Cu2ZnSnSe4 (copper zinc tin selenide) (space group I-42m), biaxial ε∥ = +0.8%, (001) plane / SevenNet-0 (machine-learned potential) / V/N 24.0 Å³ per atom; vs experiment: unstrained Cu2ZnSnSe4 (I-42m): volume = 22.93 Å³/atom (diffraction)
FePt (space group Pm-3m) / WC (remark: not the ground state) / V/N 13.8 Å³ per atom; vs experiment: FePt (P4/mmm): volume = 13.80 Å³/atom (diffraction)
intermetallic MnCoAgSn (space group F-43m), -0.8% [111] uniaxial strain / SevenNet-l3i5 (machine-learned potential) / V/N 16.0 Å³ per atom
ordered In0.5Ga0.5P0.5As0.5 (space group Pmn21), biaxial ε∥ = -2%, (001) plane / PET-MAD-S 1.6+D3(BJ) (machine-learned potential) / V/N 23.4 Å³ per atom
Cd2SnO4 (cadmium orthostannate) (space group Pbam) / SevenNet-l3i5 (machine-learned potential) / V/N 13.3 Å³ per atom; vs experiment: volume = 12.51 Å³/atom (diffraction)
indium aluminum phosphide InAl2P3 (space group P3m1) / GGA-PBE / V/N 22.6 Å³ per atom
B11 TiAg (space group P4/nmm), -0.75% [100] uniaxial strain / PET-MAD-S 1.6 (machine-learned potential) / V/N 17.2 Å³ per atom; vs experiment: unstrained TiAg (P4/mmm): volume = 17.17 Å³/atom (diffraction)
cubic indium(III) nitride / GGA-PBE / V/N 16.1 Å³ per atom; vs experiment: InN (P63mc): volume = 15.39 Å³/atom (diffraction)
ordered ZnSe0.4Te0.6 (space group I-4m2) / Stillinger-Weber (force field) / V/N 26.2 Å³ per atom
Nb4FeS8 (space group F-43m) / GGA-PBEsol / V/N 18.5 Å³ per atom
hexagonal vanadium disilicide / GGA-PBEsol / V/N 12.5 Å³ per atom; vs experiment: volume = 12.82 Å³/atom (diffraction)
lanthanum lutetium aluminum oxide La2LuAl3O9 (space group Cmmm) / r²SCAN / V/N 10.5 Å³ per atom
titania(B) (space group C2/m), +2.4% [001] uniaxial strain / CHGNet 0.3.0 (machine-learned potential) / V/N 12.3 Å³ per atom; vs experiment: unstrained TiO2 (P42/mnm): volume = 10.39 Å³/atom (diffraction)
ordered GeS0.25Se0.25Te0.5 (space group P2/m) / optB88-vdW / V/N 25.1 Å³ per atom
AlTaO4 (aluminium tantalate) (space group Cmmm), pressure: 6 GPa / GGA-PBEsol / V/N 10.1 Å³ per atom; vs experiment: AlTaO4 (C2/m) at ambient pressure: volume = 11.73 Å³/atom (diffraction)
Ni2GeAs (space group Pmmn) / GGA-PBE / V/N 14.3 Å³ per atom